Calculated properties

When AlP (P42/mnm) (+1.5% biaxial strain in the (100) plane) is calculated with r²SCAN+D3(BJ)-ATM, the lowest optical phonon at the zone centre (negative if imaginary) is 53.16 cm⁻¹, the mean electronic relative permittivity is 7.160 and the long-wavelength refractive index (mean over directions) is 2.676. Measurements on unstrained AlP (F-43m) find an electronic permittivity of 7.54 and a refractive index of 3.027 (at 506 nm, at the band gap energy). We ran r2SCAN on In$_{4}$AlPSb$_{4}$ (R3m) and found that its density of states within about 0.2 eV of the Fermi level is 0.037 states/eV per atom. We ran r2SCAN on In2Al2PSb3 (R3m) and found that its formation energy is -0.3 eV per atom. We ran r2SCAN on NbGa (Cmcm) (-1.5% biaxial strain in the (010) plane, other dimensions held) and found that its lowest optical phonon at the zone centre (negative if imaginary) is 98.40 cm⁻¹. We ran vdW-DF-cx on BaSrTa$_{2}$O$_{6}$ (P4/mmm) (strained +1.2% in shear between [001] and [110]) and found that its density of states within about 0.2 eV of the Fermi level is 0.238 states/eV per atom, its energy relative to the unstrained cell is 0.402 meV/atom and its shear stress is 0.834 GPa. We ran PBEsol on CrAl$_{2}$ (P6/mmm) and found that its volume is 13 Å³ per atom. When ZnGe (Cmc2$_{1}$) is calculated with PBEsol, the mean Fermi velocity is 8.599 10⁵ m/s, the Drude plasma energy (mean over directions) is 6.378 eV and the resistivity times mean free path, ρλ (mean over directions) is 12.21 10⁻¹⁶ Ω m². When TaVGe (I4/mmm) is calculated with PBEsol, the formation energy is -0.4 eV per atom. We ran PBEsol on cubic Cs$_{2}$NaAlF$_{6}$ (Fm$\bar{3}$m) (remark: without LO-TO splitting) and found that its highest zone-center phonon frequency is 521 cm⁻¹. We ran r²SCAN+D3(BJ)-ATM on AcCuOTe (P4/nmm) and found that its calculated smallest direct gap is 1.443 eV. When Mg5Pd (P-62m) is calculated with PBEsol, the formation energy is -0.2 eV per atom. We ran optB86b-vdW on Mg2Pb2SnS5 (R3m) (-1.2% uniaxial strain along [0001]) and found that its calculated band gap is 0.4 eV. We ran r2SCAN on ordered In$_{1.5}$Al$_{0.5}$Se$_{3}$ (R3) (ε$_{biax}$ = -1.5% in the (0001) plane) and found that its strain normal to the (0001) plane is 1.211 %. We ran MACE-MPA-0 (machine-learned potential) on TiNb2GaC3 (R3m) (remark: without LO-TO splitting) and found that its highest zone-center phonon frequency is 545 cm⁻¹. When Ti$_{3}$WZn$_{2}$ (P4/mmm) (lattice parameters set to Ti$_{3}$WAl$_{2}$ values) is calculated with r2SCAN, the mean distance to the nearest neighbour is 2.744 Å and the mean distance from the Zn site to its 14 nearest neighbours is 2.951 Å. We ran PET-OMAD-S (machine-learned potential) on SrAsH (P2$_{1}$/m) (ε$_{biax}$ = +1.6% in the (010) plane) and found that its volume is 22 Å³ per atom. We ran r2SCAN on Al2BP3 (P3m1) (+3% uniaxial strain along [0001]) and found that its lowest optical phonon at the zone centre (negative if imaginary) is 106.0 cm⁻¹, its mean lattice thermal conductivity at 300 K is 32.63 W/(m K), its lattice thermal conductivity across the c axis at 300 K is 31.10 W/(m K), its lattice thermal conductivity along the c axis at 300 K is 35.69 W/(m K) and its mean lattice thermal conductivity at 300 K with a single isotope of each element is 32.77 W/(m K). When TaVMoRu (F$\bar{4}$3m) is calculated with PBEsol, the Drude plasma energy (mean over directions) is 3.553 eV, the resistivity times mean free path, ρλ (mean over directions) is 18.12 10⁻¹⁶ Ω m², the Poisson's ratio (Hill average) is 0.302, the longitudinal speed of sound in a polycrystal is 5.886 km/s, the transverse speed of sound in a polycrystal is 3.134 km/s and the elastic Debye temperature is 425.4 K. When BiAsO$_{4}$ (bismuth(III) arsenate) (I4$_{1}$/a) is calculated with HSE06, the lowest optical phonon at the zone centre (negative if imaginary) is 68.56 cm⁻¹. We ran HISS on NiCuSb$_{2}$ (P$\bar{3}$m1) and found that its calculated band gap is 0.0 eV. We ran r2SCAN on K3AuO (Pm-3m) (remark: without LO-TO splitting) and found that its highest zone-center phonon frequency is 252 cm⁻¹. When CaScSb (P4/nmm) is calculated with OFR2, the density of states within about 0.2 eV of the Fermi level is 0.949 states/eV per atom. We ran EAM (force field) on Fe$_{7}$Al$_{2}$ (P$\bar{3}$m1) (remark: without LO-TO splitting) and found that its highest zone-center phonon frequency is 332 cm⁻¹. When BaMg$_{2}$As$_{2}$ (I4/mmm) is calculated with PET-MAD-S 1.6 (machine-learned potential), the mean lattice thermal conductivity at 300 K is 2.922 W/(m K), the lattice thermal conductivity across the c axis at 300 K is 3.687 W/(m K), the lattice thermal conductivity along the c axis at 300 K is 1.393 W/(m K) and the mean lattice thermal conductivity at 300 K with a single isotope of each element is 3.074 W/(m K). When Fr$_{2}$ZnH$_{4}$ (I4/mmm) is calculated with PBEsol, the elastic Debye temperature is 174.4 K. We ran HSE03 on Mn$_{4}$Rh$_{4}$BiSb$_{3}$ (P$\bar{4}$3m) and found that its density of states within about 0.4 eV of the Fermi level is 0.538 states/eV per atom, its spin polarisation near the Fermi level is -3.24 %, its largest spin moment on one atom is 4.365 μB and its energy of mixing from MnRhSb and MnRhBi in the F-43m structure is 1.654 meV/atom. We ran PBEsol on NbNi$_{2}$Al$_{3}$ (P4/mmm) and found that its elastic constant C33 is 211.0 GPa, its elastic constant C44 is 125.1 GPa, its Drude plasma energy (mean over directions) is 4.877 eV, its Drude plasma energy (in the basal plane) is 4.853 eV, its Drude plasma energy (along c) is 4.923 eV and its resistivity times mean free path, ρλ (mean over directions) is 12.12 10⁻¹⁶ Ω m². We ran PBEsol on Cd$_{3}$Sn$_{2}$ZnO$_{6}$ (C2) (remark: doubtful) and found that its hole mass (harmonic mean over directions) is 0.893 m_e. When Cs$_{2}$PbSe$_{2}$O$_{8}$ (R$\bar{3}$m) is calculated with WC (remark: doubtful: it includes the strain energy of another functional's geometry), the formation energy is -1.2 eV per atom. When ordered Cd$_{0.25}$Zn$_{0.75}$S (R3m) (at 3 gigapascals) is calculated with r2SCAN, the lowest optical phonon at the zone centre (negative if imaginary) is 37.45 cm⁻¹, the mean electronic relative permittivity is 5.465, the long-wavelength refractive index (mean over directions) is 2.338 and the birefringence (extraordinary less ordinary index) is 0.046. When NaBeAs (P4/nmm) is calculated with PBEsol, the volume is 17 Å³ per atom. Experimentally, NaBeAs (P63/mmc) has a volume of 18.85 Å³/atom (diffraction). We ran r2SCAN on B6N2P2SbAs (P1) (remark: doubtful) and found that its hole mass (harmonic mean over directions) is 0.447 m_e.